Computed values

Within r2SCAN+D3(BJ), the point defect Hf_Ta^{×} in trigonal TaHfS2Te2 [P3m1, trigonal] (24-atom cell, from the pure elements) is found to have a formation energy E_f of -1.8 eV.
rhombohedral lanthanum manganite (LaMnO3) [R-3c, rhombohedral] was studied in r2SCAN+rVV10 (remark: doubtful: it includes the strain energy of another functional's geometry), where its ΔE_f equals -3.1 eV per atom. When LaMnO3 (Pnma) is measured, the formation enthalpy is -1425 kJ/mol, or -2.954 eV/atom (298.15 K, experimental standard enthalpy).